First-principles data

| formula | symmetry | case | theory | remark | result | measured |
|---|---|---|---|---|---|---|
| NiAs-type FeTe | - | neutral point defect V_{Fe}, 32-atom cell, Te-rich | MACE-MPA-0 (machine-learned potential) | - | formation energy E_f -0.36 eV | - |
| Cu2ScZr | P4/mmm | (110) facet, 9.0 Å film | PBEsol | - | surface energy σ 1.52 J/m^2 | - |
| Al2Ga2O8Si | C2/m | (001) facet, 7.5 Å film | PBE0 | - | electron affinity (EA) 4.10 eV | - |
| NiRu | R-3m | - | WC | - | V/N 12.1 Å³/atom | - |
| BN | Fmm2 | 2D form, 3 layers | LDA | - | ionization energy 6.01 eV | - |
| PbGe | F-43m | neutral Ge vacancy, 32-atom cell, Pb-rich | PBE | - | formation energy E_f 0.95 eV | - |
| ordered Ge1.5Si1.5N4 | Pm | - | PBEsol | - | V/N 11.5 Å³/atom | - |
| HfS2 | - | neutral point defect V_{S} in a sheet, 36-atom cell | PBEsol | - | calculated widest band gap in the vicinity of the Fermi level 1.362 eV; calculated gap between the highest occupied and lowest unoccupied levels 0.000 eV | - |
| Cu4O10SSe | Cm | - | revPBE+D3(BJ) | - | net magnetic moment μ 0.00 μ_B/atom | - |
| SSeW | C2/m | - | PBE | doubtful: it includes the strain energy of another functional's geometry | E_f -0.69 eV atom⁻¹ | - |
| ε-Cu3Sn | Pmmn | (100) facet, 6.4 Å film | PBEsol | - | mean nearest-neighbour (NN) spacing 2.603 Å; slab thickness between the outermost nuclei 4.735 Å; minimum nearest-neighbour distance 2.524 Å | - |
| Al2CuIr | Cmme | neutral point defect V_{Cu}, 32-atom cell, from the pure elements | r²SCAN | - | formation energy E_f 0.72 eV | - |
| ordered Hf0.25Zr0.25Ti0.5O2 | P1 | - | HSE03 | doubtful: it includes the strain energy of another functional's geometry | E_mix (ref. HfTiO4 and ZrTiO4, both P21) 0.388 meV atom⁻¹ | - |
| PdSi | P4/nmm | (001) facet, 15.1 Å film | PBEsol | - | calculated bandgap 0.00 eV | bulk PdSi (B31, Pnma): band gap = 0 eV (a metal, no gap) |
| geversite (PtSb2) | - | (001) facet, 9.8 Å film | PBE | - | DOS within ~0.2 eV of EF 0.369 states/eV per atom | - |
| GeSb2SeTe3 | - | neutral point defect Te_{Se} in a sheet, 28-atom cell | PBEsol | doubtful | ionization energy 4.36 eV | - |
| ordered GeS0.2Te0.8 | Cm | neutral point defect V_{Te} (site 3 of 4), 30-atom cell | rev-vdW-DF2 | - | calculated gap between the highest occupied and lowest unoccupied levels 0.236 eV | - |
| hexagonal B2V | - | point defect O_{B}, 1 in 16 | LDA | - | DOS within ~0.4 eV of EF 0.408 states/eV per atom | - |
| Al2CoNi | Pmm2 | (110) facet, 8.7 Å film | PET-OMat-S (machine-learned potential) | - | surface energy σ 1.30 J/m^2 | - |
| LaNb2O8Y | C2 | neutral point defect Nb_{i}, 24-atom cell | PBE | - | maximum host-atom displacement Δr_max 0.278 Å | - |
| Al3Cu2Ir | Cmmm | (100) facet, 6.3 Å film | PET-MAD-S 1.6 (machine-learned potential) | - | surface energy σ 1.37 J/m^2 | - |
| gamma''-FeN | - | (110) facet, 7.5 Å film | r²SCAN | doubtful | vacuum work function 5.15 eV | - |
| BiS3Sb | - | 2D form | r²SCAN | - | ionization energy 6.04 eV | - |
| ordered HfSnSe1.5S2.5 | Cm | - | PBE+D3(BJ) | - | E_f -1.02 eV atom⁻¹ | - |
| Ag2Cu3NiSn2 | Amm2 | point defect Bi_{Sn} (site 1 of 2), 12.5% Bi | PBEsol | - | unit cell dimension a 4.368 Å; unit-cell edge length b 5.596 Å; lattice constant c 10.05 Å; average nearest-neighbor distance at the 12-coordinate dopant site 2.891 Å; relative change in volume per atom 1.563 % | - |
| NW | P6_3mc | - | PBEsol | - | V/N 11.6 Å³/atom | NW (P-6m2): volume = 10.23 Å³/atom (diffraction) |
| CdHgAsI | R3m | (11-20) surface, 8.9 Å film | vdW-DF-cx | - | ionization energy 4.89 eV | - |
| ordered PtTe0.5S1.5 | P-3m1 | - | LDA | doubtful: it includes the strain energy of another functional's geometry | E_mix (ref. PtS2 and PtTe2, both P-3m1) 35.39 meV atom⁻¹ | - |
| AlCu2O4Sc | P-3m1 | - | SevenNet-0 (machine-learned potential) | - | E_f -2.19 eV atom⁻¹ | - |
| MoS4V | P-6m2 | point defect Nb_{Mo}, 1 in 4 | MACE-MPA-0 (machine-learned potential) | doubtful: it includes the strain energy of another functional's geometry | substitution energy E_sub -0.47 eV | - |
| ordered Cd0.25Hg0.75Te | P-43m | - | PBEsol | doubtful | V/N 34.4 Å³/atom | - |
| Sc2O3 | - | (0001) film, about 7 Å thick | WC | - | ionization energy 8.43 eV | - |